HSE06 gives Sr3Cr2S6 in R-3c a calculated band gap of 2.13 eV. HSE06 predicts that ZrGeTe3 in Pnma, #62 has a calculated band gap of 0.45 eV. r2SCAN+rVV10 gives orthorhombic dicalcium silicide a calculated band gap of 0.49 eV. Experimentally, it has a band gap of 0.9 eV (298 K, from conductivity slope or optical absorption edge, not stated which). HSE06 gives Cu4ZrTe4 in I-42m, #121 a calculated band gap of 1.99 eV. r2SCAN+rVV10 gives palladium ditelluride (PdTe2) in P-3m1, #164 a calculated band gap of 0.00 eV. Experimentally, it has a band gap of 0 eV (a metal, no gap). HSE06 predicts that NaSi in C2/c has a calculated band gap of 1.68 eV. r²SCAN predicts that Er4O4S3 in Amm2 (remark: 4f levels left out) has a calculated band gap of 2.35 eV. r²SCAN predicts that TiVFe6 in P4/mmm, #123 has a calculated band gap of 0.00 eV. HSE06 gives scheelite-type potassium pertechnetate a calculated band gap of 5.02 eV. r²SCAN predicts that Ba2AgInO4 in P4/mmm, #123 has a calculated band gap of 1.69 eV. HSE06 gives ordered In0.5Al0.5O in R-3m, #166 a calculated band gap of 0.00 eV. r²SCAN predicts that MgCdGe2P4 in I-4, #82 has a calculated band gap of 1.75 eV. HSE06+D3 predicts that Bi4Te in P-3m1 has a calculated band gap of 0.00 eV. r²SCAN gives ZrCuSiAs in P4/nmm, #129 a calculated band gap of 0.00 eV. HSE06 gives ordered PtSe0.5S0.5 in P-4m2, #115 a calculated band gap of 1.37 eV. r²SCAN predicts that Sr2Pd3Tl5 in Cmc21, #36 has a calculated band gap of 0.00 eV. PBE0 predicts that CsAsF4 in P21 has a calculated band gap of 7.03 eV. HSE06 predicts that Mg2VO3 in P-3m1, #164 has a calculated band gap of 3.22 eV. r2SCAN+U gives Mn3WO6 in R-3, #148 a calculated band gap of 1.85 eV. HSE06 predicts that BaZrN2 in P4/nmm, #129 has a calculated band gap of 2.01 eV. Experiment gives it a band gap of 1.97 eV (polycrystal, optical absorption edge). HSE06 predicts that Ca3Nb2O8 in C2/m has a calculated band gap of 5.48 eV. r²SCAN gives strontium hexagallate (SrGa12O19) in P63mc, #186 a calculated band gap of 2.89 eV. r²SCAN predicts that Ti3AlC in Pm-3m has a calculated band gap of 0.00 eV. an optimally tuned hybrid with spin-orbit coupling predicts that Mg(SH)I in P63mc, #186 has a calculated band gap of 5.30 eV. HSEsol gives ScInTe3 in C2/m a calculated band gap of 0.79 eV. HSE06+D3 gives ordered HgTe0.8Se0.2 in R3m, #160 a calculated band gap of 0.00 eV. DD-r2SCANH with spin-orbit coupling gives ordered In0.25Al0.75Te in P63mc, #186 a calculated band gap of 1.82 eV. HSE06 predicts that cuprous aluminum tetrachloride (CuAlCl4) in P-42c, #112 has a calculated band gap of 4.49 eV. In experiments on it, the optical gap is 4.3 eV (powder, diffuse reflectance edge). PBEsol predicts that La8Ge5Te in I-4, #82 has a calculated band gap of 0.00 eV. r2SCANh predicts that NaErTi2O6 in Pmn21, #31 (remark: 4f levels left out) has a calculated band gap of 3.82 eV. HSE06 predicts that Zn4B6O13 in I-43m, #217 has a calculated band gap of 5.52 eV. As measured, Zn4B6O13 (I-43m) has a band gap of 5.71 eV (UV cutoff edge in transmission). r2SCAN+U gives Na3Cu2FeO6 in C2/m, #12 a calculated band gap of 0.88 eV.